Calculated properties

NiPtRu$_2$ (Cmmm)
functional: DFT (PBEsol)
average DOS within approximately ±0.2 eV of the Fermi level: 1.579 states/eV per atom
mean Fermi velocity ⟨v$_F$⟩: 3.391 10⁵ m/s

hexagonal Ni2In (P63/mmc), at 3 GPa
functional: DFT (PBEsol)
remark: doubtful: the average over energy may be far from the value at the Fermi level itself, and can even change the other way
average DOS within approximately ±0.2 eV of the Fermi level: 0.666 states/eV per atom

ordered Ta$_{0.25}$Nb$_{0.75}$P (Pmmm)
functional: DFT (PBE)
average DOS within approximately ±0.2 eV of the Fermi level: 0.693 states/eV per atom

HfTiTaN3 (P3m1)
functional: WC
average DOS within approximately ±0.2 eV of the Fermi level: 0.366 states/eV per atom

TaSi3C2Ge2 (P3m1)
functional: DFT (PBE)
average DOS within approximately ±0.2 eV of the Fermi level: 0.240 states/eV per atom

ordered In$_{0.5}$Ga$_{0.5}$Bi (R3m), under biaxial strain of -0.8% in the (0001) plane
functional: DFT (LDA)
average DOS within approximately ±0.2 eV of the Fermi level: 0.119 states/eV per atom
strain energy E$_s$: 1.082 meV per atom
direction-averaged in-plane stress σ$_{ip}$ (positive for tension): -0.644 GPa

L10 AuCu (P4/mmm), +1% biaxial strain in the (001) plane
functional: r2SCAN+D4
average DOS within approximately ±0.2 eV of the Fermi level: 0.294 states/eV per atom
mean Fermi velocity ⟨v$_F$⟩: 12.10 10⁵ m/s

CoMoGe (P$\bar{6}$2m)
functional: DFT (LDA)
average DOS within approximately ±0.2 eV of the Fermi level: 1.379 states/eV per atom
spin polarization near the Fermi level: -10.24 %
largest local spin magnetic moment μ$_{spin}$: 0.352 μ_B

In$_2$EuSi$_2$ (P4mm), -2.4% uniaxial deformation along [001]
functional: DFT (PBEsol)
remark: doubtful: the k-mesh, or the interpolation on it, may be too coarse
average DOS within approximately ±0.2 eV of the Fermi level: 0.491 states/eV per atom
spin polarization near the Fermi level: 55.28 %

WHfS$_5$ (I4mm), under 2 GPa
functional: DFT (PBE)
average DOS within approximately ±0.2 eV of the Fermi level: 0.462 states/eV per atom

Ni3PdSi4 (Pm), +2.4% uniaxial strain along [010], other dimensions held
functional: DFT (PBEsol)
average DOS within approximately ±0.2 eV of the Fermi level: 0.282 states/eV per atom
strain energy E$_s$: 5.029 meV per atom
uniaxial stress (+ tensile, − compressive): 5.588 GPa

Mn2CoNiSb2 (R3m), at 12 GPa
functional: DFT (PBEsol)
average DOS within approximately ±0.2 eV of the Fermi level: 0.315 states/eV per atom
spin polarization near the Fermi level: 99.97 %
largest local spin magnetic moment μ$_{spin}$: 3.271 μ_B

VHI (P6$_3$/mmc), under 4 GPa
functional: DFT (LDA)
average DOS within approximately ±0.2 eV of the Fermi level: 1.111 states/eV per atom
spin polarization near the Fermi level: 99.98 %
largest local spin magnetic moment μ$_{spin}$: 2.508 μ_B

ordered Ba$_{0.5}$Sr$_{0.5}$O (R$\bar{3}$m), using the BaHgO$_2$ cell parameters
functional: PBE+D3(BJ)
average DOS within approximately ±0.2 eV of the Fermi level: 0.879 states/eV per atom
mean Fermi velocity ⟨v$_F$⟩: 1.603 10⁵ m/s
single-crystal elastic constant C11: 78.09 GPa
single-crystal elastic constant C12: 40.37 GPa
single-crystal elastic constant C13: 62.33 GPa
single-crystal elastic constant C33: 135.8 GPa

CoPtO$_2$ (R$\bar{3}$m), under biaxial strain of -2.25% in the (0001) plane
functional: LAK
remark: doubtful
average DOS within approximately ±0.2 eV of the Fermi level: 0.131 states/eV per atom

Cd$_2$Sn$_2$SeTe$_3$ (Pmm2), +2.4% uniaxial deformation along [001]
functional: DFT (LDA)
average DOS within approximately ±0.2 eV of the Fermi level: 0.229 states/eV per atom

CeN$_2$ (Fm$\bar{3}$m), under 6 GPa
functional: r2SCAN+SOC
average DOS within approximately ±0.2 eV of the Fermi level: 0.852 states/eV per atom
mean Fermi velocity ⟨v$_F$⟩: 3.359 10⁵ m/s

AlGaNP (Pm), shear strain of +4.5% between the [010] and [100] directions
functional: DFT (PBEsol)
average DOS within approximately ±0.2 eV of the Fermi level: 0.078 states/eV per atom
strain energy E$_s$: 4.858 meV per atom
τ: 2.265 GPa

antifluorite Mg2Sn (Fm-3m), at 1 GPa
functional: PW91
average DOS within approximately ±0.2 eV of the Fermi level: 0.075 states/eV per atom

Sn$_2$AuCu$_2$In (I4mm)
functional: WC
average DOS within approximately ±0.2 eV of the Fermi level: 0.382 states/eV per atom

Al$_3$CuRu$_4$Nb$_2$ (Amm2), under biaxial strain of +1.6% in the (010) plane
functional: DFT (PBEsol)
average DOS within approximately ±0.2 eV of the Fermi level: 0.506 states/eV per atom
strain energy E$_s$: 6.896 meV per atom
direction-averaged in-plane stress σ$_{ip}$ (positive for tension): 4.816 GPa

CuW (P4/nmm)
functional: WC
average DOS within approximately ±0.2 eV of the Fermi level: 0.564 states/eV per atom
mean Fermi velocity ⟨v$_F$⟩: 4.091 10⁵ m/s

Al4As3N (P-43m)
functional: optB86b-vdW
remark: doubtful
average DOS within approximately ±0.2 eV of the Fermi level: 0.034 states/eV per atom

B2 AlRu, using the RuGa cell parameters
functional: DFT (PBE)
average DOS within approximately ±0.2 eV of the Fermi level: 0.851 states/eV per atom
mean Fermi velocity ⟨v$_F$⟩: 5.236 10⁵ m/s
direction-averaged ω$_p$: 7.525 eV
(ρλ)_avg over directions: 5.719 10⁻¹⁶ Ω m²

InCuPd (P3m1), using the NiCuIn cell parameters
functional: DFT (r2SCAN)
average DOS within approximately ±0.2 eV of the Fermi level: 0.296 states/eV per atom

Mo
functional: DFT (PBE)
average DOS within approximately ±0.2 eV of the Fermi level: 0.624 states/eV per atom
mean Fermi velocity ⟨v$_F$⟩: 7.857 10⁵ m/s
Voigt–Reuss–Hill shear modulus: 119.6 GPa
VRH-averaged elastic modulus E: 311.4 GPa
single-crystal elastic constant C11: 466.0 GPa
single-crystal elastic constant C12: 159.8 GPa
measured: shear modulus = 126.9 GPa (polycrystal, 97.3% dense, ultrasonic interferometry with X-ray diffraction to 12 GPa), Young's modulus = 320 GPa (fiber), C11 = 462 GPa (single crystal, 300 K), C12 = 172.7 GPa (single crystal)

PbGe$_7$ (P3m1), +3.6% uniaxial deformation along [1$\bar{1}$00]
functional: GFN1-xTB (tight binding)
average DOS within approximately ±0.2 eV of the Fermi level: 0.125 states/eV per atom
strain energy E$_s$: 6.188 meV per atom
uniaxial stress (+ tensile, − compressive): 2.188 GPa

Al$_3$Cu$_3$Ni$_2$ (C2/m)
functional: DFT (PBEsol)
average DOS within approximately ±0.2 eV of the Fermi level: 0.341 states/eV per atom

Pd3Au3Sn2 (Pmm2)
functional: DFT (PBEsol)
average DOS within approximately ±0.2 eV of the Fermi level: 0.404 states/eV per atom

NbTi$_2$MoN$_4$ (P2/m)
functional: DFT (LDA)
average DOS within approximately ±0.2 eV of the Fermi level: 0.460 states/eV per atom

rock-salt BiY
functional: DFT (PBE)
average DOS within approximately ±0.2 eV of the Fermi level: 0.150 states/eV per atom
mean Fermi velocity ⟨v$_F$⟩: 6.940 10⁵ m/s

PdNiSi$_2$ (P2$_1$), under biaxial strain of +3% in the (100) plane
functional: LAK
average DOS within approximately ±0.2 eV of the Fermi level: 0.223 states/eV per atom